Relaxed structures from a DFT study of Al on Dy's site in Dy2O3 (Ia-3)

They can include metastable forms and reference structures, such as a clean host or a free molecule. Learned potentials proposed many of the starting structures, and made any amorphous part.

A periodic cell (AlDy31O48, charge +2), relaxed in r2SCAN with forces of up to 0.36 eV/Å left:
80
Lattice="0 0 -10.5989 0 10.5989 0 10.5989 0 0" pbc="T T T"
Dy 7.995 2.27 -10.561
Dy 2.696 3.005 -10.592
Dy 0.03 5.285 -10.576
Dy 5.364 5.268 -10.597
Dy 7.956 7.626 -10.595
Dy 2.801 8.232 -10.49
Al 10.389 10.417 -10.099
O 6.883 3.878 -9.554
O 3.848 1.373 -9.544
O 1.525 6.688 -9.52
O 9.143 9.253 -9.511
O 1.251 9.633 -9.417
O 9.722 1.291 -9.335
O 1.06 3.805 -9.217
O 6.364 6.796 -9.219
O 4.255 9.084 -9.2
O 6.714 1.024 -9.112
O 3.998 4.276 -9.067
O 9.243 6.367 -9.085
Dy 5.332 2.647 -8.279
Dy 0.006 7.892 -8.27
Dy 2.988 0.038 -7.966
Dy 2.343 5.283 -7.926
Dy 7.631 5.287 -7.932
Dy 8.256 10.564 -7.876
Dy 0.039 2.627 -7.631
Dy 5.297 7.906 -7.574
O 1.371 0.999 -6.83
O 9.256 4.229 -6.81
O 6.656 9.524 -6.786
O 4.247 1.462 -6.705
O 6.367 3.786 -6.657
O 3.922 6.343 -6.746
O 1.062 6.795 -6.652
O 9.561 9.078 -6.676
O 9.116 1.359 -6.381
O 1.5 3.895 -6.363
O 3.752 9.235 -6.352
O 6.795 6.643 -6.343
Dy 2.674 2.319 -5.327
Dy 7.98 2.978 -5.295
Dy 0.029 5.264 -5.298
Dy 5.312 5.283 -5.285
Dy 7.926 8.263 -5.324
Dy 0.003 10.593 -5.291
Dy 5.284 10.583 -5.311
Dy 2.643 7.612 -5.245
O 6.804 1.343 -4.269
O 3.822 3.907 -4.245
O 9.117 6.669 -4.234
O 1.452 9.211 -4.086
O 1.066 1.517 -3.993
O 9.591 3.793 -3.92
O 4.258 6.783 -3.904
O 6.318 9.081 -3.928
O 9.168 9.534 -3.891
O 3.952 1.046 -3.805
O 6.709 4.242 -3.787
O 1.352 6.348 -3.777
Dy 10.469 7.924 -3.058
Dy 5.337 2.658 -2.985
Dy 2.36 0.131 -2.673
Dy 7.575 10.518 -2.708
Dy 8.323 5.244 -2.632
Dy 3.015 5.295 -2.643
Dy 0.15 2.68 -2.304
Dy 5.297 7.918 -2.295
O 9.411 0.856 -1.607
O 1.402 4.326 -1.466
O 6.729 6.349 -1.489
O 3.796 9.496 -1.45
O 6.466 1.484 -1.372
O 4.311 3.807 -1.368
O 9.623 6.834 -1.341
O 10.28 10.233 -1.311
O 1.708 1.524 -1.196
O 9.164 3.836 -1.046
O 3.849 6.652 -1.004
O 6.756 9.219 -1.04
Dy 5.311 0.029 -0.004
